1. NiSb2 in Pnnm, +0.8% biaxial strain in the (010) plane: DFT-PBEsol V/N 20.9 A^3/atom; vs measured: unstrained NiSb2 (Pnnm): volume = 20.95 Å³/atom (diffraction)
2. Al₂NP in P3m1, No. 156, 5 GPa: DFT-r2SCAN V/N 14.4 A^3/atom
3. HfZrO₄ in P4̄m2, No. 115: MACE-MPA-0 (machine-learned potential) V/N 11.5 A^3/atom
4. InY₃N₄ in Cmmm, No. 65: DFT-r2SCAN V/N 14.2 A^3/atom
5. Zr₂CN in Pnma, No. 62: DFT (LDA) V/N 12.0 A^3/atom
6. clinocervantite (SbO₂): DFT-PBEsol V/N 12.8 A^3/atom; vs measured: volume = 12.66 Å³/atom (diffraction)
7. HfSi5N8 in Pm, +2.4% biaxial strain in the (001) plane: DFT-PBEsol V/N 11.8 A^3/atom
8. Ru2CuAl6 in C2/m, at 2.5 GPa: PET-OMAD-S (machine-learned potential) V/N 13.6 A^3/atom
9. InP in P63/mmc: MS2 V/N 20.7 A^3/atom; vs measured: InP (F-43m): volume = 25.03 Å³/atom (diffraction)
10. CuAu-I GaAlAs₂: PET-MAD-S 1.6 (machine-learned potential) V/N 22.9 A^3/atom
11. wurtzite AlN: DFT-r2SCAN V/N 10.4 A^3/atom; vs measured: volume = 10.43 Å³/atom (diffraction)
12. Al₃PAs₂ in Cm, No. 8: GFN1-xTB (tight binding) V/N 21.5 A^3/atom